First-principles data

LiInSe₂ [P4̄m2] by MACE-MPA-0+D3(BJ) (machine-learned potential) -> mean atomic volume 25 Å³ per atom
ordered CdS₀.₅Se₀.₅ [R3m] by PET-OMAD-S (machine-learned potential) -> mean atomic volume 26 Å³ per atom
FeCoNi2 [Pmma], -0.8% biaxial strain in the (001) plane by MACE-MPA-0 (machine-learned potential) -> mean atomic volume 11 Å³ per atom
PdAuZn₂Ge₂ [R3m] by DFT (PBE) -> mean atomic volume 19 Å³ per atom
PdNiGe₂ [Pmn2₁] by PET-OMat-S (machine-learned potential) -> mean atomic volume 15 Å³ per atom
rhombohedral LaGaO3 [R-3c] by DFT (PBE) -> mean atomic volume 12 Å³ per atom; vs measured: volume 11.91 Å³/atom (diffraction)
CeB₆ [Pm3̄m] by MACE-MPA-0 (machine-learned potential) -> mean atomic volume 10 Å³ per atom; vs measured: volume 10.16 Å³/atom (338 K, diffraction)
HfNiSi₂ [Pmm2], at 10 GPa by DFT (PBEsol) -> mean atomic volume 14 Å³ per atom
GeSi3O8 [P-4], +3% uniaxial strain along [100] by rigid-ion Morse (force field) -> mean atomic volume 18 Å³ per atom
HfSiC₂ [P3m1] by MACE-MPA-0 (machine-learned potential) -> mean atomic volume 13 Å³ per atom
ordered Zr₀.₅Ti₀.₅Si₀.₅Ge₀.₅ [Pm], at 8 GPa by PET-OMAD-S (machine-learned potential) -> mean atomic volume 15 Å³ per atom
HfRhGe [P6̄2m], +1% biaxial strain in the (0001) plane by SevenNet-0 (machine-learned potential) -> mean atomic volume 17 Å³ per atom
HfZr₅N₆ [C2/m], -0.75% biaxial strain in the (010) plane by PET-OMAD-S (machine-learned potential) -> mean atomic volume 12 Å³ per atom
Cu₂NiPbS₄ [I4̄], +1.6% uniaxial strain along [001] by revTPSS -> mean atomic volume 20 Å³ per atom
CsCl-type LiHg [Pm-3m], +1.5% uniaxial strain along [110] by rVV10 -> mean atomic volume 19 Å³ per atom; vs measured: unstrained LiHg (Pm-3m): volume 17.76 Å³/atom (diffraction)
hcp Ag [P6₃/mmc], -0.75% biaxial strain in the (0001) plane by PET-OMat-S (machine-learned potential) -> mean atomic volume 18 Å³ per atom; vs measured: unstrained Ag (P63/mmc): volume 17.81 Å³/atom (diffraction)